Within PBE, a (11-20) slab of rhombohedral zinc silicon nitride (ZnSiN<sub>2</sub>) (space group R3m, No. 160) (7.7-Å-thick slab) is found to have an electron affinity (EA) of 4.32 eV. Within r²SCAN+rVV10, a sheet of SnPb3O4 (space group I4mm) (3 layers) (remark: doubtful) is found to have an electron affinity (EA) of 1.93 eV. A neutral B vacancy in a sheet of BN (under +1.6% of biaxial strain in its plane, 32-atom cell) was studied in PBE, where its electron affinity (EA) equals 5.79 eV. Within HSE06@PBE, a (010) slab of monoclinic Cd<sub>3</sub>ZnSe<sub>2</sub>Te<sub>2</sub> (space group Cm, No. 8) (4.4-Å-thick slab) is found to have an electron affinity (EA) of 3.39 eV. Within PBE, the (11-20) surface of MgZn2Te3 (space group P3m1) (6.7 Å film) is found to have an electron affinity (EA) of 3.49 eV. A (11-20) slab of rhombohedral Pb<sub>2</sub>SSe (space group R-3m, No. 166) (4.2-Å-thick slab) was studied in PBEsol, where its electron affinity (EA) equals 3.18 eV. Within PBE+D3, the (10-10) surface of KAgBr2 (space group P-3m1) (11.0 Å film) is found to have an electron affinity (EA) of 3.26 eV. The (11-20) surface of InGaAlAs3 (space group P3m1) (4.2 Å film) was studied in HSE06, where its electron affinity (EA) equals 3.32 eV. The (11-20) surface of KTiSe2 (space group R3m) (3.7 Å film) was studied in LDA, where its electron affinity (EA) equals 3.43 eV. Within PBE+D3(BJ), a two-dimensional (2D) nanosheet of monoclinic TiSn<sub>2</sub>S<sub>4</sub>Se<sub>2</sub> (space group C2/m, No. 12) (2-layer-thick film) is found to have an electron affinity (EA) of 5.78 eV. A sheet of GeCrTe3 (space group R-3) (2 layers) was studied in rev-vdW-DF2, where its electron affinity (EA) equals 4.86 eV. Within PBEsol, a (11-20) slab of rhombohedral InAlPAs (space group R3m, No. 160) (8.2-Å-thick slab) is found to have an electron affinity (EA) of 4.03 eV. A (100)-oriented slab of hafnia (HfO<sub>2</sub>) (thickness ≈ 10 Å) was studied in AM05 (remark: doubtful), where its electron affinity (EA) equals 4.35 eV. A (100) slab of monoclinic yttrium niobate (YNbO<sub>4</sub>) (space group P2<sub>1</sub>, No. 4) (10.4-Å-thick slab) was studied in PBE0@PBE, where its electron affinity (EA) equals 2.89 eV. The (010) surface of GeCSi6 (space group Cm) (3.7 Å film) was studied in PBEsol, where its electron affinity (EA) equals 4.28 eV. A two-dimensional (2D) nanosheet of tungsten telluride (WTe<sub>2</sub>) was studied in LDA, where its electron affinity (EA) equals 3.72 eV. The (10-10) surface of wurtzite MgTe (space group P63mc) (11.9 Å film) was studied in SCAN, where its electron affinity (EA) equals 3.05 eV. Within HSE06@PBE, a (010) slab of monoclinic GeSiO<sub>4</sub> (space group Cc, No. 9) (13.3-Å-thick slab) is found to have an electron affinity (EA) of 4.32 eV. A two-dimensional (2D) nanosheet of 3R-molybdenum ditelluride (1 layer thick) was studied in PBE+D2, where its electron affinity (EA) equals 3.70 eV. Experimentally, MoTe2 (P63/mmc) has an electron affinity of 4.14 eV (film, 5.6 nm, UPS valence edge combined with the Tauc gap). Within PBE, a (11-20) slab of rhombohedral TaGe<sub>2</sub>Sb (space group R3m, No. 160) (3.7-Å-thick slab) is found to have an electron affinity (EA) of 4.29 eV. A (11-20) slab of rhombohedral sodium bismuth sulfide (NaBiS<sub>2</sub>) (space group R-3m, No. 166) (16.3-Å-thick slab) was studied in PBE+D3(BJ), where its electron affinity (EA) equals 3.01 eV. A (100) slab of tetragonal Zn<sub>4</sub>Se<sub>2</sub>TeS (space group I-42m, No. 121) (5.7-Å-thick slab) was studied in WC, where its electron affinity (EA) equals 3.73 eV. A (110) slab of indium(III) phosphide (InP) (4.2-Å-thick slab) was studied in PBEsol, where its electron affinity (EA) equals 3.68 eV. Experiment gives it an electron affinity of 4.4 eV ((110) face, derived from the photoelectric threshold). Within PBE, a two-dimensional (2D) nanosheet of BiSbSeTe<sub>2</sub> is found to have an electron affinity (EA) of 4.50 eV.